Task: estimate the DFT-PBEsol result for barium magnesium tungstate [Fm-3m, cubic] (constrained to the Ba2CdWO6 lattice) (remark: without LO-TO splitting).
Answer: highest Γ-point phonon frequency 744 cm^-1
In experiments on unstrained Ba2MgWO6 (Fm-3m), the highest zone-centre phonon is 812 cm⁻¹ (powder, Raman).

Q: What does DFT-r2SCAN give for Ag2 Pt1 Zn3 [P4/mmm, tetragonal] (remark: without LO-TO splitting)?
A: The highest Γ-point phonon frequency is 195 cm^-1.

Q: What does PET-OMat-S (machine-learned potential) give for Au1 Ta1 [Cmcm, orthorhombic] (remark: without LO-TO splitting)?
A: The highest Γ-point phonon frequency is 174 cm^-1.

Q: What does DFT-PBEsol give for NiAs-type ScTe [P63/mmc] (remark: without LO-TO splitting)?
A: The highest Γ-point phonon frequency is 229 cm^-1.

Q: What does DFT-PBEsol give for SrY2F8 [C2/m] (-1% uniaxial strain along [001]) (remark: without LO-TO splitting)?
A: The highest Γ-point phonon frequency is 452 cm^-1.

Task: estimate the SOGGA result for In1 Mg1 Ni2 [P4/mmm, tetragonal] (remark: without LO-TO splitting).
Answer: highest Γ-point phonon frequency 308 cm^-1

Q: What does HISS give for zinc molybdenum oxide [C2/c, monoclinic] (remark: without LO-TO splitting)?
A: The highest Γ-point phonon frequency is 974 cm^-1.
Experiment gives ZnMoO4 (P2/c) a highest zone-centre phonon of 878 cm⁻¹ (powder, FT-Raman).

Q: What does DFT-PBEsol give for ordered In0.5Al0.5N [P3m1, trigonal] (under an applied pressure of 6 GPa) (remark: without LO-TO splitting)?
A: The highest Γ-point phonon frequency is 742 cm^-1.

Task: estimate the DFT-r2SCAN result for Br5 Cs2 Ni1 [I4mm, tetragonal] (remark: without LO-TO splitting).
Answer: highest Γ-point phonon frequency 272 cm^-1

Q: What does DFT-PBEsol give for F6 Y1 Zr1 [Fm-3m, cubic] ([110] axis strained uniaxially by +1.5%) (remark: without LO-TO splitting)?
A: The highest Γ-point phonon frequency is 534 cm^-1.

Q: What does DFT-PBEsol give for Mo5 V3 [Im-3m, cubic] (remark: without LO-TO splitting)?
A: The highest Γ-point phonon frequency is 298 cm^-1.

Q: What does DFT-r2SCAN give for TaAlAg4 [F-43m] (remark: without LO-TO splitting)?
A: The highest Γ-point phonon frequency is 311 cm^-1.

Q: What does r²SCAN+D3(BJ)-ATM give for trilithium niobate [I4/mmm, tetragonal] ((110) in-plane biaxial strain of -1.5%) (remark: without LO-TO splitting)?
A: The highest Γ-point phonon frequency is 708 cm^-1.

Q: What does DFT-r2SCAN give for F6 Ni1 Sn1 [R-3, rhombohedral] (remark: without LO-TO splitting)?
A: The highest Γ-point phonon frequency is 612 cm^-1.

Task: estimate the DFT-r2SCAN result for Bi2 Sc3 [R-3m, rhombohedral] (remark: without LO-TO splitting).
Answer: highest Γ-point phonon frequency 258 cm^-1

Task: estimate the DFT-r2SCAN result for Sr2IrRuFe2Ge4 [C222] (remark: doubtful; without LO-TO splitting).
Answer: highest Γ-point phonon frequency 253 cm^-1

Task: estimate the PET-OMAD-S (machine-learned potential) result for Mg6 S1 Se5 [C2/m, monoclinic] (remark: without LO-TO splitting).
Answer: highest Γ-point phonon frequency 326 cm^-1

Q: What does vdW-DF-cx give for Cd1 Pb1 S2 [P4/mmm, tetragonal] (remark: without LO-TO splitting)?
A: The highest Γ-point phonon frequency is 192 cm^-1.

Q: What does DFT-PBEsol give for molybdenum monophosphide [P-6m2, hexagonal] (+3% biaxial strain parallel to (11-20), zero out-of-plane strain) (remark: without LO-TO splitting)?
A: The highest Γ-point phonon frequency is 376 cm^-1.
In experiments on unstrained MoP (P-6m2), the highest zone-centre phonon is 409 cm⁻¹ (single crystal, Raman at room temperature).

Q: What does r²SCAN+rVV10 give for CrGa2Se4 [P-3m1] (remark: without LO-TO splitting)?
A: The highest Γ-point phonon frequency is 274 cm^-1.

Q: What does r²SCAN+rVV10 give for Mo2SSeTe2 [Pm] (remark: without LO-TO splitting)?
A: The highest Γ-point phonon frequency is 417 cm^-1.

Q: What does DFT-PBEsol give for rhombohedral potassium metaniobate (remark: without LO-TO splitting)?
A: The highest Γ-point phonon frequency is 568 cm^-1.
In experiments on KNbO3 (R3m), the highest zone-centre phonon is 600 cm⁻¹ (A1(TO) frequency).

Q: What does DFT-r2SCAN give for KAuSe2 [P4/mbm] (remark: without LO-TO splitting)?
A: The highest Γ-point phonon frequency is 226 cm^-1.
Measurements on it find a highest zone-centre phonon of 231 cm⁻¹ (far-infrared absorption).

Task: estimate the DFT-PBEsol result for Ca4 Cl1 I1 N2 [P-6m2, hexagonal] (under an applied pressure of 2 GPa) (remark: without LO-TO splitting).
Answer: highest Γ-point phonon frequency 499 cm^-1

Q: What does r²SCAN+D3(BJ) give for Ti3S2Se4 [P3m1] (remark: without LO-TO splitting)?
A: The highest Γ-point phonon frequency is 366 cm^-1.

Task: estimate the DFT-r2SCAN result for Ba1 Ge2 Pd1 Si1 [I4mm, tetragonal] (remark: without LO-TO splitting).
Answer: highest Γ-point phonon frequency 266 cm^-1

Q: What does DFT-r2SCAN give for As1 B2 Sb1 [R3m, rhombohedral] ([1-100] axis strained uniaxially by +3%) (remark: without LO-TO splitting)?
A: The highest Γ-point phonon frequency is 668 cm^-1.

Task: estimate the DFT-HSE06 result for Al1 As3 Ga3 P1 [P3m1, trigonal] (remark: without LO-TO splitting).
Answer: highest Γ-point phonon frequency 386 cm^-1

Task: estimate the DFT-HSE06 result for Cs1 S3 V1 [C2221, orthorhombic] (remark: without LO-TO splitting).
Answer: highest Γ-point phonon frequency 520 cm^-1

Q: What does r²SCAN+D3(BJ) give for S1 Si1 Te1 [R-3m, rhombohedral] (+1.5% biaxial strain parallel to (0001), zero out-of-plane strain) (remark: without LO-TO splitting)?
A: The highest Γ-point phonon frequency is 425 cm^-1.

Task: estimate the r²SCAN+D3(BJ)-ATM result for Mg1 N1 O1 Y1 [Pmc21, orthorhombic] (remark: without LO-TO splitting).
Answer: highest Γ-point phonon frequency 543 cm^-1

Q: What does DFT-HSE06 give for B20 nickel monosilicide [P213, cubic] ([001] axis strained uniaxially by +2.4%) (remark: without LO-TO splitting)?
A: The highest Γ-point phonon frequency is 392 cm^-1.
As measured, NiSi (Pnma) has a highest zone-centre phonon of 398 cm⁻¹ (film, Raman scattering at room temperature).